formula, space group, case, measured, theory, remark, result
La2Rh2Pd, Immm, -, -, PBEsol, -, Debye temperature from elastic wave velocities 177.5 K
ε-indium monoselenide, P-6m2, "Ag_Se (site 1 of 2), 1 in 16", -, TASK, -, highest spin moment of any atom 0.059 μB
Bi2O9Si3, P63/m, "Ti_Bi, 1 in 4", -, PBEsol+SOC, -, cell spin magnetic moment 0.994 μB; highest spin moment of any atom 0.793 μB; largest orbital moment magnitude on any atom 0.003 μB
InSe3Y, P21/m, -, -, HSE12, -, theoretical electronic band gap 2.56 eV
Ca2Cr2O5, Cm, "Mg substituting for Cr (4-fold site), 1 in 8", -, PBEsol, not the ground state; doubtful: it relaxed to a cell whose proportions differ from the given one's by over 8%, "near-Fermi-level density of states (DOS, window half-width ≈ 0.4 eV) 0.319 states/eV per atom; spin polarisation of the electronic states near the Fermi level 98.97 %; cell spin magnetic moment 20 μB; highest spin moment of any atom 2.336 μB"
CdGa4Bi4S, R3m, -, -, r2SCAN, -, unit-cell edge length a 4.445 Å; c-axis lattice parameter 53.94 Å; ρ 6.797 g/cc; average nearest-neighbor distance ⟨d_NN⟩ 2.646 Å; shortest interatomic contact 2.328 Å
Sr2TiRuO6, Fm-3m, "neutral Ru vacancy, 40-atom cell", -, PBEsol+DMFT, -, largest local d moment surviving at long times in the paramagnet 2.161 μB; largest instantaneous d-shell magnetic moment 2.527 μB
Y2Rh2Zn, Immm, -, -, PBEsol, -, "near-Fermi-level density of states (DOS, window half-width ≈ 0.2 eV) 0.531 states/eV per atom"
HgZn3Se4, P3m1, "(11-20) surface, 6.1 Å film", -, PBEsol, -, ionisation energy 5.79 eV
Ba3HfP6Zr2, C2/m, -, -, r2SCAN, -, ρ 5.338 g/cc; average nearest-neighbor distance ⟨d_NN⟩ 2.814 Å; unit-cell edge length a 6.897 Å; unit cell dimension b 11.95 Å; c-axis lattice parameter 7.595 Å; β (conventional cell) 107.6 °
Al2CeGe2, P-3m1, "(11-20) facet, 8.5 Å film", -, r2SCAN, doubtful, electron work function 3.83 eV
GaSb (gallium antimonide), -, "Br_Sb, 1 in 16", "undoped GaSb (F-43m): band gap = 0.8 eV (80 K, optical absorption edge)", HSE06, -, theoretical widest gap in the density of states around E_F 0.373 eV; theoretical gap between the highest occupied and lowest unoccupied levels 0.000 eV